First-principles data

Rh3In2S2 in R-3m; r2SCAN; net magnetization: 0.00 μ_B/atom
KHf4S8 in R-3m; the Boltzmann equation for a metal (on r²SCAN's electron-phonon coupling, with PBEsol's spin-orbit correction); r2SCAN electron mean free path at 300 K, including any spin-orbit correction: 4.4 nm; r2SCAN electron-phonon resistivity at 300 K, SOC-corrected where applicable: 96.25 micro-ohm cm; r2SCAN resistivity of a square wire of width 8 nm at 300 K, including any spin-orbit correction: 85.2 micro-ohm cm; electron Drude lifetime τ$_D$ at T = 300 K from r2SCAN, with spin–orbit correction if any: 11.1 fs; maximum-to-minimum directional resistivity ratio from r2SCAN with any spin-orbit coupling correction: 67.71; lowest principal value of ρ$_e$-ph at 300 K from r2SCAN with any correction for spin-orbit interaction: 64.64 micro-ohm cm
Sc2C in P-3m1; r²SCAN, intrinsic part, bands filled at 300 K (remark: without its moments); r2SCAN spin Hall conductivity with spin polarization parallel to the spin current: 15 ħ/e S/cm; σ$_{SH}$ (r2SCAN): -15 ħ/e S/cm
(110)-oriented K$_2$LiBO$_3$ surface in C2; r2SCAN; E$_{surf}$: 0.46 J m⁻²
Ca2Mg2CuP3 in P63/mmc; r²SCAN+rVV10; elastic shear modulus: 50 GPa; elastic modulus (E): 122 GPa
La$_4$Ni$_3$O$_8$ in I4/mmm; r²SCAN+U; bulk modulus K: 142 GPa [experiment: bulk modulus = 134 GPa (synchrotron powder XRD in a diamond anvil cell)]
VTe$_4$ in P4/mcc; r²SCAN+rVV10; fully quasi-harmonic mean linear thermal expansivity at T = 300 K computed with r2SCAN: 13.8 ppm/K; fraction of the positive contribution to thermal expansion canceled by modes with negative Grüneisen parameters at 300 K (r2SCAN): 1 %
VO(SeO$_3$) in P2$_1$/c; r²SCAN+U; computed band gap E$_g$: 1.71 eV
Nb$_3$SBr$_6$Cl in Cm; r²SCAN+rVV10; D$_{calc}$: 5.02 g/cm³; energy relative to the most stable decomposition products: 0 meV atom⁻¹; E$_{coh}$: 4.32 eV atom⁻¹
LiInCr4S8 in F-43m; r²SCAN, with HSE06's ε∞; total (electronic + ionic) dielectric constant: 9.9
L10 NiCu; G0W0 from r²SCAN; hot-electron lifetime at 2 eV (G0W0): 5.8 fs; electron λ$_{inel}$ (2 eV, G₀W₀): 6.6 nm; electron λ$_{inel}$ (5 eV, G₀W₀): 2.1 nm; G0W0 hole lifetime at 2 eV: 1.6 fs; G0W0 hole inelastic mean free path at 2 eV: 0.4 nm
Hf$_6$CO$_2$ in P-31m; r2SCAN; elastic shear modulus: 83 GPa; elastic modulus (E): 216 GPa